| Compound | Symmetry | System | Theory | Remark | Result | observed |
|---|---|---|---|---|---|---|
| AlIr$_3$Ti$_2$ | P4/mmm | - | HSE06 | - | elastic constant C33 417.5 GPa; elastic constant C44 113.3 GPa; Poisson's ratio (Hill average) 0.288; longitudinal speed of sound in a polycrystal 5.585 km/s; transverse speed of sound in a polycrystal 3.046 km/s; elastic Debye temperature 416.8 K | - |
| Ni7Cu | Fm-3m | - | EAM (force field) | without LO-TO splitting | highest zone-center phonon frequency 320 cm⁻¹ | - |
| Ba3SrZn2P2Sb2 | Pm | - | LDA | - | hole mass (harmonic mean over directions) 0.173 m_e | - |
| ordered SrMgAuSi$_{0.5}$Ge$_{1.5}$ | C2 | - | r2SCAN | - | density of states within about 0.4 eV of the Fermi level 0.226 states/eV per atom; highest zone-centre vibration of the computed cell 345.3 cm⁻¹; energy of mixing from SrMgAuSi2 and SrMgAuGe2 in the I-4m2 structure -2.181 meV/atom | - |
| L12 Ir$_3$Ti | Pm$\bar{3}$m | under an applied pressure of 10 GPa | r2SCAN | without LO-TO splitting | highest zone-center phonon frequency 229 cm⁻¹ | - |
| ordered Ti$_2$Si$_{0.5}$Sn$_{0.5}$ | C2/m | - | r2SCAN | - | mean distance from the Si site to its 12 nearest neighbours 2.853 Å | - |
| Al8Si | I4/mmm | - | OFR2 | - | calculated band gap 0.00 eV | - |
| IrMo$_2$Ni | Pmmm | - | PBEsol | - | volume 13.7 Å³ per atom | - |
| GeSSb$_2$ | I$\bar{4}$2d | - | HSE06 | - | volume 28.9 Å³ per atom | - |
| C$_2$N$_2$S$_2$Zn | P2$_1$/c | - | MACE-MPA-0+D3(BJ) (machine-learned potential) | - | lowest optical phonon at the zone centre (negative if imaginary) -58.99 cm⁻¹ | - |
| In2TlAl2Sb5 | Imm2 | at 3 GPa | PET-OMat-S (machine-learned potential) | - | lowest optical phonon at the zone centre (negative if imaginary) 16.48 cm⁻¹ | - |
| Be$_3$Se$_4$Zn | P$\bar{4}$3m | under an applied pressure of 5 GPa | PET-OMat-S (machine-learned potential) | - | volume 17.7 Å³ per atom | - |
| ScInCdSe3 | Cmcm | on the lattice of ScInZnSe3 | PBEsol | without LO-TO splitting | highest zone-center phonon frequency 253 cm⁻¹ | - |
| NbVN2 | Pmm2 | 3 + 3 superlattice | PBEsol | - | density of states within about 0.4 eV of the Fermi level 0.189 states/eV per atom | - |
| La$_2$RuSe | R$\bar{3}$m | - | HSE06 | - | density of states within about 0.2 eV of the Fermi level 0.283 states/eV per atom | - |
| Co$_3$Fe$_2$Ni | P4mm | - | PBEsol | - | elastic constant C13 172.0 GPa; elastic constant C33 310.8 GPa; elastic constant C44 121.8 GPa; largest spin moment on one atom 2.396 μB; Poisson's ratio (Hill average) 0.332; longitudinal speed of sound in a polycrystal 6.031 km/s | - |
| Mo$_2$NbTi | F$\bar{4}$3m | - | r2SCAN | - | resistivity at 300 K 13.4 μΩ cm | - |
| moganite (O$_2$Si) | - | +1% biaxial strain parallel to (010) | r²SCAN+D3(BJ)-ATM | - | volume 12.6 Å³ per atom | unstrained O2Si (C2/c): volume 12.67 Å³/atom (298 K, diffraction) |
| HfSiTa | Ima2 | - | MS2 | - | volume 16.9 Å³ per atom | - |
| Ca2NH | P-3m1 | - | r2SCAN | - | formation energy -0.87 eV per atom | - |
| ordered Mg$_{0.75}$Zn$_{0.25}$O | Pmm2 | under an applied pressure of 12 GPa | r2SCAN | - | mean lattice thermal conductivity at 300 K 40.94 W/(m K); mean lattice thermal conductivity at 300 K with a single isotope of each element 43.02 W/(m K) | - |
| BIn$_2$P$_3$ | I$\bar{4}$m2 | -3% strain applied along the [001] axis | r2SCAN | - | lowest optical phonon at the zone centre (negative if imaginary) 56.62 cm⁻¹; mean lattice thermal conductivity at 300 K 10.56 W/(m K); lattice thermal conductivity across the c axis at 300 K 11.28 W/(m K); mean lattice thermal conductivity at 300 K with a single isotope of each element 10.60 W/(m K) | - |
| AsMo$_3$ | Pm$\bar{3}$n | - | PBEsol | without LO-TO splitting | highest zone-center phonon frequency 288 cm⁻¹ | - |
| BrF$_2$K$_3$ | Immm | +4.5% strain applied along the [100] axis | PBEsol | - | energy relative to the unstrained cell 3.128 meV/atom; uniaxial stress, positive in tension 0.876 GPa | - |
| Ta2WMoAs4 | Amm2 | on the lattice of Ta2WMoP4 | HSE06 | - | density of states within about 0.2 eV of the Fermi level 0.289 states/eV per atom | - |
| Ag$_6$CaMg$_3$Sc$_2$ | I4mm | - | PET-OMAD-S (machine-learned potential) | - | volume 19.4 Å³ per atom | - |
| HfO$_6$Sb$_2$Sr | R3 | - | r2SCAN | - | density 5.529 g/cm³; mean distance to the nearest neighbour 2.033 Å; lattice constant a 6.136 Å; lattice constant c 16.74 Å; mean distance from the Sb site to its 6 nearest neighbours 2.615 Å | - |
| Cd2TlPN4 | Pmn21 | - | PET-OMat-S (machine-learned potential) | - | lowest optical phonon at the zone centre (negative if imaginary) 64.23 cm⁻¹ | - |
| Al$_2$NP | Pmn2$_1$ | +1.5% biaxial strain parallel to (001) | PBEsol | - | energy relative to the unstrained cell 5.612 meV/atom; mean in-plane stress, positive in tension 4.053 GPa | - |
| BrCsF | I4/mmm | - | PBEsol | - | volume 29.8 Å³ per atom | - |
| Zn2Cd2SeTe3 | Amm2 | - | MS-B86bl | - | volume 30.6 Å³ per atom | - |
| Au$_2$SnTi | P4/mmm | - | PBEsol+DMFT | - | largest lasting moment of a d shell in the paramagnet 0.341 μB; largest instantaneous moment of a d shell 1.714 μB; mass enhancement of the quasiparticles 1.271 | - |